Computed values

| Crystal | Symmetry | Case | Functional | Volume per atom [A^3/atom] | experiment |
|---|---|---|---|---|---|
| ordered Mg0.5Cd0.5Se0.5Te0.25S0.25 | No. 1 | - | DFT-r2SCAN | 28.2 | - |
| rock salt lead selenide | No. 225 | uniaxially strained by -3.6% along [111] | GFN1-xTB (tight binding) | 25.8 | unstrained PbSe (Fm-3m): volume 28.71 Å³/atom (diffraction) |
| ordered Mg0.5Cd0.5Se0.5S0.5 | No. 25 | - | PET-OMat-S (machine-learned potential) | 21.0 | - |
| Ge4SSe2Te | R3m | - | PET-MAD-S 1.6 (machine-learned potential) | 24.1 | - |